When SnGa4Sb2Te (#121) (external pressure of 2 GPa) is calculated with r2SCAN, the volume per atom is 28.3 Å³/atom. We ran rMS-RPBEl on ThSi2-type yttrium disilicide (#141) and found that its volume per atom is 19.3 Å³/atom. Measurements on YSi2 (P6/mmm) find a volume of 17.53 Å³/atom (diffraction). We ran HISS on In7N2P4As (R3m) (-1.5% uniaxial strain along [11-20]) and found that its volume per atom is 22.3 Å³/atom. We ran PBEsol on InAs (Cmc21) and found that its volume per atom is 28.2 Å³/atom. In the lab, InAs (F-43m) shows a volume of 27.79 Å³/atom (diffraction). When AlRhZrMg (#216) is calculated with B3LYP, the volume per atom is 16.9 Å³/atom. We ran MACE-MPA-0 (machine-learned potential) on La2MgSiO6 (#87) (under biaxial strain of +2.4% in the (001) plane) and found that its volume per atom is 11.6 Å³/atom. We ran LDA on molybdenum trichloride (#167) (remark: not the ground state; doubtful) and found that its volume per atom is 19.5 Å³/atom. Measurements on MoCl3 (C2/c) find a volume of 22.32 Å³/atom (diffraction). We ran PET-MAD-S 1.6 (machine-learned potential) on ZnRu2V (#123) and found that its volume per atom is 13.3 Å³/atom. We ran HSE06 on Zr2N (#141) (under biaxial strain of +4.5% in the (001) plane) and found that its volume per atom is 17.1 Å³/atom. We ran r²SCAN+SOC on Ru3V2Zr (#123) and found that its volume per atom is 14.8 Å³/atom. When ordered Ba0.5Sr0.5Mg2Ag3 (#191) (under biaxial strain of +1.5% in the (10-10) plane) is calculated with PET-OMAD-S (machine-learned potential), the volume per atom is 23.0 Å³/atom. We ran PET-OMat-S (machine-learned potential) on MgPb5SSe5 (P2/m) and found that its volume per atom is 28.0 Å³/atom. We ran GFN1-xTB (tight binding) on ZnBe3Se4 (#215) (external pressure of 7.5 GPa) and found that its volume per atom is 17.2 Å³/atom. We ran PET-OMat-S (machine-learned potential) on NbHfGe2 (#44) and found that its volume per atom is 19.6 Å³/atom. When CdLiCsTeSe (#20) is calculated with LDA, the volume per atom is 28.3 Å³/atom. When VW3C4 (#35) is calculated with revTPSS, the volume per atom is 10.0 Å³/atom. We ran GFN1-xTB (tight binding) on CdPb4Se5 (#166) and found that its volume per atom is 25.8 Å³/atom. When La6LuScO2 (Fm-3m) (-0.5% biaxial strain in the (001) plane) is calculated with r2SCAN, the volume per atom is 27.1 Å³/atom. When K2FrF3 (#164) (uniaxial [0001] strain of +2.4%) is calculated with HSE06, the volume per atom is 22.9 Å³/atom. We ran PET-OMat-S (machine-learned potential) on ordered Cs0.5Na0.5MgP (#99) and found that its volume per atom is 27.6 Å³/atom. We ran HSE06 on BiLi2K (#59) and found that its volume per atom is 29.1 Å³/atom. We ran optB88-vdW on VTaTi2C4 (#10) and found that its volume per atom is 10.2 Å³/atom. We ran PBEsol on PtV3N (#221) and found that its volume per atom is 11.8 Å³/atom. When Cu3CrAs2 (#115) is calculated with r²SCAN+rVV10, the volume per atom is 14.2 Å³/atom.